Simulation summary

| Formula | Space group | System | Method | Remark | Result | experiment |
|---|---|---|---|---|---|---|
| NbSiAs(100) slab | P4/nmm, tetragonal | 5.2-Å-thick slab | r2SCAN | - | electronic density of states near the Fermi level (within about 0.2 eV) 0.682 states/eV per atom | - |
| GaAlO3(0001) slab | R-3, rhombohedral | 4.5-Å-thick slab | PBE | - | theoretical minimum direct band gap 2.721 eV | GaAlO3 (alloy, R-3c): band gap = 6.45 eV (film, XPS energy-loss onset) |
| CuPt-type In0.5Al0.5P | - | Ge at the In position, 1 out of 7 | PBE | doubtful | total spin moment per cell 0.407 μB; highest spin magnetic moment among all atomic sites 0.044 μB | - |
| ordered WTe0.25S1.75 | - | atomically thin sheet | RPBE | doubtful: it includes the strain energy of another functional's geometry | ΔE_mix vs. isostructural 2D WTe2 and 2D WS2 -0.545 meV per atom | - |
| GeSe2 | P-3m1, trigonal | neutral O at an interstitial site, supercell size: 27 atoms, chemical potential limit: Se-rich | PBE | doubtful: it includes the strain energy of another functional's geometry | formation enthalpy -0.38 eV | - |
| rock-salt ZrC | Fm-3m | neutral Zr vacancy, 32-atom cell | PBE | - | electronic density of states near the Fermi level (within about 0.4 eV) 0.260 states/eV per atom | - |
| ordered Si0.5Ge2.5N4 | Pm, monoclinic | Al at the Ge position (site 5 of 5), 1 out of 10 | PBEsol | - | lattice parameter along the a axis 7.982 Å; unit cell dimension b 3.048 Å; lattice constant c 8.004 Å; average of the 4 shortest interatomic distances from the doping site 1.857 Å; change in cell volume per atom 0.303 % | - |
| TaWMoP3 | Amm2, orthorhombic | - | r2SCAN | doubtful: it includes the strain energy of another functional's geometry | E_form -0.71 eV per atom | - |
| B1 TaC(110) slab | - | 7.8-Å-thick slab | r2SCAN | - | mean distance to the closest neighbouring atom 2.142 Å; film thickness (nucleus to nucleus) 6.313 Å; minimum distance between any two atoms 2.085 Å | - |
| YSc2N3 | P4/mmm, tetragonal | neutral Y-on-Sc antisite (site 3 of 3), pure-element reservoirs, 48-atom supercell | PET-OMat-S (machine-learned potential) | - | formation enthalpy 0.65 eV | - |
| cubic K2SnCl6 | - | - | PBEsol | - | mean high-frequency relative permittivity 2.970; n∞ (orientational average) 1.724; refractive index difference ne − no 0.000 | refractive index = 1.657 (cubic, at 589 nm) |
| Al4Te2SeS | - | atomically thin sheet | PBEsol+D3 | - | VBM depth below vacuum 5.63 eV | - |
| Ti4Fe5CoGa2 | Amm2, orthorhombic | - | PBEsol | doubtful: it includes the strain energy of another functional's geometry | E_form -0.39 eV per atom | - |
| NaHg | Cmcm | (001) surface, 10.7 Å film | r2SCAN | doubtful: it includes the strain energy of another functional's geometry | γ_surf 0.32 J m-2 | - |
| SnPtS2Se2 | C2/m, monoclinic | atomically thin sheet, 2-layer | PBE+D3(BJ) | - | VBM depth below vacuum 5.69 eV | - |
| InGaSSe | R3m, rhombohedral | atomically thin sheet, 3-layer | rSCAN | - | theoretical minimum direct band gap 1.356 eV | - |